Simulation summary

## Ge7 Si1 Sn4 (P3m1, No. 156), +1.6% biaxial strain in (0001), no Poisson relaxation
DFT-LDA results
remark: doubtful
total energy per atom referenced to zero strain: 5.616 meV atom⁻¹

## Al1 Co2 Ni1 (P-6m2, No. 187)
DFT (PBE) results
formation energy per atom: -0.06 eV per atom

## La1 Na1 O6 Sr1 W1 (F-43m, No. 216)
DFT (PBE) results
remark: doubtful
electron band mass: 0.71 mₑ

## TiTaSe4 (Cmmm)
DFT (PBEsol) results
atomic volume: 22.4 Å³/atom

## Al5 Cu3 Pt2 (P4/mmm, No. 123)
DFT (r2SCAN) results
atomic volume: 13.6 Å³/atom

## Cu2 In1 La1 (Fm-3m, No. 225)
WC results
lowest Γ-point phonon frequency excluding acoustic modes (imaginary reported as negative): 91.24 cm-1

## Ba1 Hf2 O6 Pb1 (P4/mmm, No. 123), +6.75% shear deformation between [110] and [001]
HSE06@PBE results
calculated band gap: 4.70 eV

## α-Sn (Fd-3m)
WC results
remark: without LO-TO splitting
highest-frequency Γ mode without LO–TO splitting: 185 cm-1
lab value: Sn (alpha (diamond cubic), Fd-3m): highest zone-centre phonon 196.7 cm⁻¹ (film, 300 K, Raman mapping)

## Al2 Ba1 Ca3 Nb2 O12 (I4mm, No. 107), constrained to the BaSr3Al2Nb2O12 lattice
DFT (r2SCAN) results
avg. NN distance rNN: 2.078 Å
⟨dNN⟩ (Ca site, 12-fold coordination): 2.795 Å

## Mg2Cu3O5 (I-4m2)
DFT (PBEsol) results
atomic volume: 11.4 Å³/atom

## HgZnS2 (P3m1), +1% biaxial strain in the (11-20) plane
PET-OMat-S (machine-learned potential) results
atomic volume: 23.7 Å³/atom

## Mo1 S8 Ti3 (P-6m2, No. 187), +1.6% uniaxial strain parallel to [11-20]
PBE+D3(BJ) results
atomic volume: 18.1 Å³/atom

## Cr1 P1 Se4, two-dimensional (2D) nanosheet, in-plane strain: +1.2%, biaxial
DFT (PBEsol) results
ionization potential (IP): 5.25 eV

## F8 Mg3 Pb1 (Cmmm, No. 65)
DFT (PBE) results
atomic volume: 12.2 Å³/atom

## Ge3 Si11 (Imm2, No. 44), +3% uniaxial strain parallel to [100]
GFN1-xTB (tight binding) results
calculated Eg^dir: 0.223 eV

## Co3 Ir1 (Pm-3m, No. 221)
DFT (r2SCAN) results
electronic density of states near the Fermi level (within about 0.2 eV): 0.835 states/eV per atom
spin polarization ratio near the Fermi energy: -48.77 %
largest local magnetic moment (spin contribution): 2.094 μ_B

## O6 Rb1 W2 (Fd-3m, No. 227), +1.6% biaxial strain in (001), no Poisson relaxation
DFT-LDA results
average of the two in-plane principal stresses (tension taken as positive): 4.663 GPa

## Al1 Ga1 O3 (Cm, No. 8), biaxially strained by -1% in the (010) plane
MACE-MPA-0 (machine-learned potential) results
total energy per atom referenced to zero strain: 2.376 meV atom⁻¹
average of the two in-plane principal stresses (tension taken as positive): -3.758 GPa

## Y9Fe10Si10 (Immm)
DFT (PBE) results
largest local magnetic moment (spin contribution): 2.150 μ_B

## Al2 Ga1 In1 O6 (Cm, No. 8)
DFT (PBEsol) results
hole effective mass (harmonic mean over directions): 4.094 mₑ
Voigt–Reuss–Hill shear modulus: 44.08 GPa
Hill Young's modulus EH: 119.8 GPa
Hill-averaged Poisson ratio: 0.359
polycrystalline longitudinal elastic wave velocity vl: 6.234 km/s

## SnSiO4 (P-421m), on the lattice of SnGeO4
LAK results
hole effective mass (harmonic mean over directions): 1.739 mₑ

## Lu1 O8 V2 Y1 (I-4m2, No. 119), biaxially strained by +1% in the (001) plane
PET-OMAD-S+D3(BJ) (machine-learned potential) results
atomic volume: 13.0 Å³/atom

## In3GaP4 (Amm2)
PET-OMat-S (machine-learned potential) results
Debye temperature (elastic): 308.2 K

## tetragonal BiOCl, +4.5% uniaxial strain parallel to [110]
DFT-LDA results
calculated band gap: 2.37 eV
lab value: unstrained BiOCl (P4/nmm): band gap 3.19 eV

## Ag3Pd3AuSb (Pmmm)
PET-OMAD-S (machine-learned potential) results
atomic volume: 16.3 Å³/atom

## Ga1 Lu4 Nb1 O10 (Cc, No. 9)
DFT (PBE) results
density: 7.135 g cm⁻³
avg. NN distance rNN: 1.963 Å
unit-cell parameter a: 14.89 Å
unit-cell parameter b: 6.954 Å
lattice parameter c: 10.76 Å
lattice parameter β (conventional cell): 121.3 °

## HgFe5O8 (I-4m2)
PBE+U results
unit-cell parameter a: 6.150 Å
lattice parameter c: 8.880 Å

## Co1 Fe2 Pd1 (Amm2, No. 38)
DFT (PBEsol) results
magnetic moment per atom: 1.91 μ_B/atom

## O4 Ti1 W1 (Pnc2, No. 30), -0.8% uniaxial strain parallel to [100]
PET-OMAD-S (machine-learned potential) results
atomic volume: 10.7 Å³/atom

## Ge1 V3 (Pm-3m, No. 221), constrained to the Nb3Ge lattice
DFT-LDA results
electronic density of states near the Fermi level (within about 0.2 eV): 1.482 states/eV per atom

## NiPO3 (C2/m)
rev-vdW-DF2 results
remark: doubtful
electron band mass: 4.97 mₑ

## Ba1 S3 V1 (P63/mmc, No. 194), constrained to the BaHfS3 lattice
DFT (PBE) results
magnetic moment per atom: 0.20 μ_B/atom